DFT results

[Stillinger-Weber (force field)] Cd4ZnS2Se3 (No. 44): V/N = 25.5 Å³ per atom
[DFT-PBEsol] Ag2CuO3 (C2/c): V/N = 13.0 Å³ per atom
[DFT (LDA)] Ti3MoSi4 (No. 47): V/N = 13.9 Å³ per atom
[PET-OMat-S (machine-learned potential)] CrB-type calcium monosilicide: V/N = 23.8 Å³ per atom [lab value: volume 24.22 Å³/atom (diffraction)]
[DFT-PBE] La2FeTiO6 (No. 123), at p = 1.5 GPa: V/N = 12.1 Å³ per atom
[DFT-r2SCAN] MnZn (Pm-3m) (remark: doubtful): V/N = 14.4 Å³ per atom [lab value: volume 14.47 Å³/atom (diffraction)]
[DFT-PBEsol] CoNi3Cu2Sn2 (No. 6): V/N = 12.8 Å³ per atom
[DFT-PBEsol] AlIn5As6 (Cm), -2% uniaxial strain along [010]: V/N = 26.9 Å³ per atom
[DFT-PBEsol] HfVO4 (No. 119), AFM stacking of FM (101) layers: V/N = 12.4 Å³ per atom
[DFT-PBE] C54-titanium disilicide, +3.6% (001) biaxial strain: V/N = 15.1 Å³ per atom [lab value: unstrained TiSi2 (Fddd): volume 14.14 Å³/atom (diffraction)]
[PET-MAD-S 1.6 (machine-learned potential)] rock-salt ZrN (Fm-3m), +1% biaxial strain in the (001) plane: V/N = 12.4 Å³ per atom [lab value: unstrained ZrN (Fm-3m): volume 11.99 Å³/atom (diffraction)]
[GFN1-xTB (tight binding)] Sn3Si (P3m1), -3% biaxial strain in the (0001) plane: V/N = 29.8 Å³ per atom
[PBE+D3(BJ)] ZrMo3S8 (No. 187): V/N = 18.2 Å³ per atom
[PET-OMAD-S (machine-learned potential)] NbSiC2 (No. 156), P3m1 ordering, 25% unlike pairs: V/N = 12.2 Å³ per atom
[DFT (LDA)] Li4NiPdAs4 (No. 12), -0.5% (001) biaxial strain: V/N = 16.4 Å³ per atom
[MACE-MPA-0 (machine-learned potential)] Sc2CaSnO6 (No. 146): V/N = 12.9 Å³ per atom
[PET-OMAD-S+D3(BJ) (machine-learned potential)] CsRbPb2Cl6 (P4/mmm): V/N = 34.1 Å³ per atom
[SevenNet-l3i5 (machine-learned potential)] SrCaSn2O6 (No. 44): V/N = 13.4 Å³ per atom
[SevenNet-0 (machine-learned potential)] iridium sesquiselenide (No. 60): V/N = 18.6 Å³ per atom
[PBE+U] GdPr3Co8P8 (No. 123): V/N = 15.2 Å³ per atom
[rigid-ion Morse (force field)] MgZn5O6 (Cm), +0.8% biaxial strain in the (001) plane: V/N = 11.8 Å³ per atom
[DFT-PBE] WTiO4 (No. 119): V/N = 11.3 Å³ per atom
[optB88-vdW] 1T-HfS2 (P-3m1), +1.5% biaxial strain in the (0001) plane: V/N = 22.8 Å³ per atom
[DFT-PBE] GaBP2 (No. 156): V/N = 16.3 Å³ per atom